{"compound": "CaZnO2", "space_group": "Pnma", "method": "PBEsol", "static ε_r": 22.5}
{"compound": "RbPtO6I", "space_group": "P312", "system": "-0.8% biaxial strain in the (11-20) plane", "method": "PBEsol", "static ε_r": 7.2}
{"compound": "CuPbAsO4", "space_group": "P-1", "system": "+1.5% isotropic strain within the (001) plane", "method": "PBEsol", "static ε_r": 14.4}
{"compound": "ordered Mg0.2Zn0.8S0.2Se0.8", "space_group": "R3m", "system": "at a pressure of 3 GPa", "method": "PBEsol", "static ε_r": 9.1}
{"compound": "B2CSe", "space_group": "I-42d", "system": "at 5 GPa", "method": "PBEsol", "remark": "doubtful", "static ε_r": 10.3}
{"compound": "Ti2Ge5C7", "space_group": "R3m", "method": "r2SCAN", "static ε_r": 15.1}
{"compound": "chalcopyrite CuBSe2", "space_group": "I-42d", "system": "+0.5% isotropic strain within the (001) plane", "method": "r2SCAN", "static ε_r": 9.9}
{"compound": "CdZn5S4Se2", "space_group": "P3m1", "method": "r2SCAN", "static ε_r": 9.0}
{"compound": "red ZnP2", "system": "+3% [001]/[100] shear strain", "experiment": "unstrained ZnP2 (P21/c): static permittivity = 10.1 (along b)", "method": "r2SCAN", "static ε_r": 10.0}
{"compound": "ScCd2BiO6", "space_group": "R3", "method": "r²SCAN+D3(BJ)-ATM", "static ε_r": 18.1}
{"compound": "NaSrIrH6", "space_group": "P3m1", "method": "r2SCAN", "static ε_r": 10.1}
{"compound": "GeGa2O4", "space_group": "Ama2", "system": "+1% biaxial strain in the (010) plane", "method": "PBEsol", "static ε_r": 10.7}
{"compound": "ZnAlSbTe", "space_group": "R3m", "system": "uniaxial strain ∥ [1-100]: +1%", "method": "r2SCAN", "static ε_r": 11.3}
{"compound": "PbMg4SeTe4", "space_group": "I4/mmm", "system": "at a pressure of 4 GPa", "method": "r2SCAN", "remark": "doubtful", "static ε_r": 25.7}
{"compound": "scheelite HfGeO4", "system": "uniaxial strain ∥ [100]: -1.2%", "method": "PBEsol", "static ε_r": 17.8}
{"compound": "Pb2Sb2O4BrCl", "space_group": "Amm2", "method": "r2SCAN", "static ε_r": 27.4}